AlLaH6 [R-3m, #166], +1% biaxial strain in the (0001) plane / MACE-MPA-0+D3(BJ) (machine-learned potential) (remark: without LO-TO splitting) / highest optical phonon frequency at Γ 1635 cm^-1
γ-SnF2 [P41212, #92] / DFT-PBEsol (remark: without LO-TO splitting) / highest optical phonon frequency at Γ 414 cm^-1
BiNbNa2O6 [R-3, #148] / MACE-MPA-0 (machine-learned potential) (remark: without LO-TO splitting) / highest optical phonon frequency at Γ 761 cm^-1
Ti2PdPt [Pmm2] / EAM (force field) (remark: without LO-TO splitting) / highest optical phonon frequency at Γ 260 cm^-1
BP, two-dimensional crystal / GFN1-xTB (tight binding) (remark: without LO-TO splitting) / highest optical phonon frequency at Γ 911 cm^-1
Zn2Mg2SeTe3 [Pmm2, #25], +1.8% shear strain between [001] and [010] / PET-MAD-S 1.6 (machine-learned potential) (remark: without LO-TO splitting) / highest optical phonon frequency at Γ 287 cm^-1
KBr [Pm-3m, #221], on the lattice of TlBr / DFT-PBE (remark: without LO-TO splitting) / highest optical phonon frequency at Γ 74 cm^-1; vs measured: KBr (Fm-3m): highest zone-centre phonon 115 cm⁻¹ (film, far-infrared transmission)
Hf3WO8 [P-4m2] / PET-OMat-S (machine-learned potential) (remark: without LO-TO splitting) / highest optical phonon frequency at Γ 657 cm^-1
chalcopyrite GaCuSe2 / DFT-PBEsol (remark: without LO-TO splitting) / highest optical phonon frequency at Γ 243 cm^-1; vs measured: highest zone-centre phonon 273 cm⁻¹ (chalcopyrite, single crystal, E mode, Raman)
ε-GaTe [P-6m2, #187] / PET-OMat-S+D3(BJ) (machine-learned potential) (remark: without LO-TO splitting) / highest optical phonon frequency at Γ 277 cm^-1; vs measured: GaTe (C2/m): highest zone-centre phonon 284 cm⁻¹ (Raman scattering)
sudburyite (PdSb) [P63/mmc], +3% biaxial strain in the (10-10) plane / DFT-PBE (remark: without LO-TO splitting) / highest optical phonon frequency at Γ 159 cm^-1
Ga3Li [Pm-3m], -1.6% biaxial strain in the (111) plane / PET-OMAD-S (machine-learned potential) (remark: without LO-TO splitting) / highest optical phonon frequency at Γ 326 cm^-1
Sn6Cu5Au [P-3m1, #164] / DFT-PBEsol (remark: without LO-TO splitting) / highest optical phonon frequency at Γ 246 cm^-1
TlAlF4 [P4/mmm], +1.5% uniaxial strain along [001] / DFT-PBEsol (remark: without LO-TO splitting) / highest optical phonon frequency at Γ 629 cm^-1
Cd2SSe [P-4m2, #115] / DFT (LDA) (remark: without LO-TO splitting) / highest optical phonon frequency at Γ 264 cm^-1
Hf2CN [P4/mmm] / DFT-r2SCAN (remark: without LO-TO splitting) / highest optical phonon frequency at Γ 553 cm^-1
PbSe [Cmcm, #63] / DFT (LDA) (remark: without LO-TO splitting) / highest optical phonon frequency at Γ 144 cm^-1
HgF2 [Fm-3m, #225] / DFT-r2SCAN (remark: without LO-TO splitting) / highest optical phonon frequency at Γ 245 cm^-1
ZnMg3O4 [Pm-3m, #221], +1.2% shear strain between [001] and [110] / rigid-ion Morse (force field) (remark: without LO-TO splitting) / highest optical phonon frequency at Γ 655 cm^-1
MoW [Cmmm, #65], +1.5% uniaxial strain along [001] / LAK (remark: without LO-TO splitting) / highest optical phonon frequency at Γ 225 cm^-1
Sb2Te3 [R-3m, #166] / PBE+D3 (remark: without LO-TO splitting) / highest optical phonon frequency at Γ 165 cm^-1; vs measured: highest zone-centre phonon 165 cm⁻¹ (rhombohedral, Raman spectroscopy)
SnSiO4 [P2] / rigid-ion Morse (force field) (remark: without LO-TO splitting) / highest optical phonon frequency at Γ 1005 cm^-1
AgLiCl2 [P4/mmm, #123] / PET-MAD-S 1.6 (machine-learned potential) (remark: without LO-TO splitting) / highest optical phonon frequency at Γ 207 cm^-1
Ni2PtPd2Fe5 [P4mm, #99] / PET-OMat-S (machine-learned potential) (remark: without LO-TO splitting) / highest optical phonon frequency at Γ 267 cm^-1
SnGePb6 [P-42m, #111] / DFT-r2SCAN (remark: without LO-TO splitting) / highest optical phonon frequency at Γ 165 cm^-1
Cu2ScGaO4 [P-3m1] / DFT-PBEsol (remark: without LO-TO splitting) / highest optical phonon frequency at Γ 744 cm^-1
NbW [Pm-3m, #221] / DFT (LDA) (remark: without LO-TO splitting) / highest optical phonon frequency at Γ 238 cm^-1
AlSiGeNbO8 [I-4m2, #119] / SevenNet-l3i5 (machine-learned potential) (remark: without LO-TO splitting) / highest optical phonon frequency at Γ 960 cm^-1
PbAu2 [Fd-3m, #227] / DFT (LDA) (remark: without LO-TO splitting) / highest optical phonon frequency at Γ 209 cm^-1
InGaAs2 [P3m1] / PBEsol+D3(BJ) (remark: without LO-TO splitting) / highest optical phonon frequency at Γ 256 cm^-1
PaOBr3 [C2/m], +2.4% shear strain between [100] and [010] / r²SCAN+D3(BJ) (remark: without LO-TO splitting) / highest optical phonon frequency at Γ 579 cm^-1
PbSi11 [Cm, #8] / PET-MAD-S 1.6 (machine-learned potential) (remark: without LO-TO splitting) / highest optical phonon frequency at Γ 506 cm^-1